Simulation summary

Crystal; Space group; Case; Method; Remark; Result; measured
YBiSe(100) surface; P4/nmm, tetragonal; 10.6 Å slab; rev-vdW-DF2; doubtful: it includes the strain energy of another functional's geometry; surface energy γ 0.63 J/m²; -
In₂Al₅P₃Sb₄; R3m, rhombohedral; sulfur-on-phosphorus substitution (S_P) (next to 1 Al and 3 In), 11.1% S doping; HSE06; -; "calculated widest gap in the density of states around EF 0.211 eV; calculated energy gap between occupied and unoccupied states 0.000 eV"; -
Cu₂Au₆In; Immm, orthorhombic; -; HISS; doubtful: the cell and its end members may not have kept one structure; energy of mixing ΔE_mix (reference states: Cu₈In and Au₈In, both in space group I4/mmm) -35.54 meV per atom; -
CsFeGaF6; P312; (11-20) surface, 10.8 Å film; LDA; -; magnetization M 0.44 μB per atom; -
MgSc₅Pt₄(110) surface; P4/mmm, tetragonal; 9.4 Å slab; r2SCAN; -; surface energy γ 1.23 J/m²; -
MgZn₂O₃; Amm2, orthorhombic; -; SOGGA11-X; -; "calculated widest gap in the density of states around EF 5.109 eV; calculated energy gap between occupied and unoccupied states 5.109 eV"; MgZn2O3 (alloy, P63mc): band gap 3.99 eV (film, optical transmission)
pyrite NaO₂(001) surface; -; 10.9 Å slab; rVV10; -; ionization potential (IP) 4.08 eV; -
rhombohedral Al₄C₃; -; lithium-on-aluminum substitution (Li_Al) (site 2 of 2), 1 out of 16; HSE06; doubtful: it includes the strain energy of another functional's geometry; substitutional energy 2.84 eV; -